DFT results

With r2SCAN, we obtain for monoclinic Al3InAs2P2 (space group Pm) (remark: doubtful) an electron effective mass m* of 0.33 m_0.
Calculations on monoclinic Si5C (space group P2/m) ((001)-plane biaxial strain: -0.75%) with r2SCAN yield a longest C bond length in the first coordination shell of 1.630 Å.
With SCAN, we obtain for tetragonal Ga3ZnNi4La2 (space group P-4m2) a DOS within ~0.2 eV of EF of 0.784 states/eV per atom.
Calculations on orthorhombic Au2Pt3Ti (space group Cmmm) with PBEsol yield a V/N of 15.5 Å³/atom.
With PBEsol, we obtain for rhombohedral Pd6Se (space group R-3m) (-1% [1-100] uniaxial strain) (remark: doubtful: the average over energy may be far from the value at the Fermi level itself, and can even change the other way) a DOS within ~0.2 eV of EF of 0.791 states/eV per atom.
Calculations on Pb5CdSe3S3 (space group P4/mmm) with PET-MAD-S 1.6 (machine-learned potential) (remark: without LO-TO splitting) yield a maximum zone-center phonon frequency (no LO-TO splitting) of 199 1/cm.
With LDA, we obtain for MnS2 (space group P-3m1) a V/N of 14.9 Å³/atom. Experimentally, MnS2 (Pa-3) has a volume of 18.76 Å³/atom (diffraction).
With PBEsol, we obtain for hexagonal TaSi2 ((0001)-plane biaxial strain: -1.5%) a DOS within ~0.2 eV of EF of 0.392 states/eV per atom, an E_strain of 9.551 meV atom⁻¹ and an average in-plane stress (σxx + σyy)/2 (tensile > 0) of -7.109 GPa.